First-principles data

Compound; Space group; System; Theory; Calculated E_gap [eV]; observed
YSc₂ZnN (yttrium scandium zinc nitride); P4/mmm, #123; -; HISS; 0.00; -
FeB4; Pnnm; -; DFT (PBEsol); 0.00; band gap = 0 eV (a metal, no gap)
Ga₃Al₄N₃As₄; Imm2, #44; +6.75% shear strain between [010] and [001]; OFR2; 0.00; -
Ga4B3P7; Imm2; -; hybrid DFT (HSE06); 1.40; -
cubic SrTiO3; Pm-3m; +2.4% biaxial strain in the (111) plane; GW (G0W0@r2SCAN); 3.22; unstrained SrTiO3 (Pm-3m): band gap = 3.2 eV (bulk)
PtZr₂S₃Se₃; R3, #146; -; B3LYP; 2.00; -
BaLaAlO₄ (barium lanthanum aluminum oxide); Imma, #74; -; WC; 2.06; -
C₅H₄N₂O₃Se₂; P-1, #2; -; DD-r2SCANH; 4.34; -